Formula; Symmetry; Case; Method; Result; measured
ScAl₅N₆; P4̄m2, #115; -; DFT-HSE06; calculated lowest direct bandgap 3.980 eV; -
In₂GaAlSb₃As; P1, #1; (001) biaxial strain, ε = +2%; DFT-HSE06; "calculated lowest direct bandgap 0.572 eV; elastic strain energy 5.832 meV per atom; mean in-plane normal stress in the tension-positive convention 1.541 GPa"; -
La₂HfO₅; C2/c, #15; -; PBE0+SOC; calculated lowest direct bandgap 5.620 eV; -
Zn₂P₂O₇; C2/c, #15; -; DD-RSH-CAM+SOC; calculated lowest direct bandgap 8.559 eV; -
RbKBr2F2; Cmcm; +3% biaxial strain in the (100) plane, other dimensions held; DFT-HSE06; calculated lowest direct bandgap 3.339 eV; -
Sn₂Si₃; C2/m, #12; -; HSE12s; calculated lowest direct bandgap 0.783 eV; -
CuAlSe₂; P4̄m2, #115; with the lattice vectors of CuAlS₂; DFT-HSE06; calculated lowest direct bandgap 2.652 eV; unstrained CuAlSe2 (chalcopyrite, I-42d): band gap = 2.7 eV (298 K)
Mg₃Se₂Te; Imm2, #44; -; DFT-PBEsol; calculated lowest direct bandgap 2.013 eV; -
ZrSn₃S₇Se; R3m, #160; -; DFT-HSE06; calculated lowest direct bandgap 1.541 eV; -
AgIn₂AsS₂; I4̄m2, #119; -; GW (G0W0@HSE06); calculated lowest direct bandgap 0.932 eV; -
Mg2ZnS3; P-3m1; on the lattice of Mg2ZnSe3; GW (G0W0@HSE06); calculated lowest direct bandgap 3.436 eV; -
B2NP; P3m1; +3% biaxial strain in the (10-10) plane; GFN1-xTB (tight binding); calculated lowest direct bandgap 0.491 eV; -
chalcopyrite ZnSiN₂; -; (001) biaxial strain, ε = +1%; DD-r2SCANH; calculated lowest direct bandgap 5.316 eV; -
Hg₂Cd₂SeTe₃; Amm2, #38; -; DFT-HSE06; calculated lowest direct bandgap 0.433 eV; -
InGaZnO₄; R3m, #160; (0001) biaxial strain, ε = +2%; RS-DDH; calculated lowest direct bandgap 3.361 eV; unstrained InGaZnO4 (R-3m): band gap = 3.27 eV (powder, optical gap)
IrSnTe; P2₁/c, #14; -; HSE12; calculated lowest direct bandgap 1.023 eV; -
PbCdSe₂; P4/nmm, #129; -; DFT-HSE06; "calculated lowest direct bandgap 1.420 eV; directionally averaged hole effective mass (harmonic mean) 0.273 m₀"; -
Y2AlInO6; Cm; -1% biaxial strain in the (100) plane; DFT-HSE06; "calculated lowest direct bandgap 4.465 eV; elastic strain energy 2.301 meV per atom; mean in-plane normal stress in the tension-positive convention -2.927 GPa"; -
KLiTlSb; R3m, #160; with the lattice vectors of RbLiTlSb; DFT-PBEsol; calculated lowest direct bandgap 0.957 eV; -
Na2LiInBr2Cl4; P1; -; DFT-PBEsol; calculated lowest direct bandgap 3.394 eV; -
Mg₃VO₄; P2/c, #13; (100)-plane biaxial strain: -3.6%, cell clamped out of plane; evGW0@r2SCAN; calculated lowest direct bandgap 3.921 eV; -
Li2ZrCl6; R-3; -; DFT-r2SCAN; calculated lowest direct bandgap 4.177 eV; -
Ba₄MgSe₅; R3̄m, #166; -; HSE12; calculated lowest direct bandgap 3.244 eV; -
ZnGeS2; P3m1; -; vdW-DF3-opt1; calculated lowest direct bandgap 1.530 eV; -